We ran r2SCAN on tetragonal Ca$_2$TiVO$_6$ (No. 123) (P = 1.5 GPa) (remark: doubtful) and found that its net moment is 0.10 μB/atom.
When La2TiCoO6 (Fm-3m) (at 4 GPa) is calculated with TPSS, the net moment is 0.10 μB/atom.
When monoclinic K$_2$Cr$_9$O$_{19}$ (No. 12) is calculated with r2SCAN, the net moment is 0.60 μB/atom.
When tetragonal Fe$_{13}$Mn$_3$ (No. 123) (biaxially strained by -1.5% in the (001) plane) is calculated with PBEsol, the net moment is 1.86 μB/atom.
When monoclinic TiMo$_2$NbO$_8$ (No. 12) is calculated with HSE03 (remark: not the ground state), the net moment is 0.39 μB/atom.
We ran r2SCAN on orthorhombic Li$_2$CdFeF$_7$ (No. 46) and found that its net moment is 0.00 μB/atom.
When rhombohedral MoCo (No. 166) is calculated with r2SCAN (remark: not the ground state), the net moment is 0.83 μB/atom.
As measured, Fe3Pt (Pm-3m) has a saturation moment per atom of 2.15 μB. We ran vdW-DF-cx on L12-ordered Fe$_3$Pt and found that its net moment is 2.03 μB/atom.
We ran PBE+U on CuPb2TeO6 (I4/m) (biaxial ε∥ = +2%, (001) plane) and found that its net moment is 0.10 μB/atom.
We ran PBE on a nanosheet of TiVTe$_4$ and found that its net moment is 0.21 μB/atom.
In the lab, Fe0.5Ni0.5 (alloy, Fm-3m) shows a saturation moment per atom of 1.56 μB (single crystal, 300 K, disordered, volume magnetization). We ran PBEsol on rhombohedral NiFe (No. 166) and found that its net moment is 1.53 μB/atom.
When tetragonal SrMnBi$_2$ (No. 119) is calculated with r2SCAN, the net moment is 0.00 μB/atom.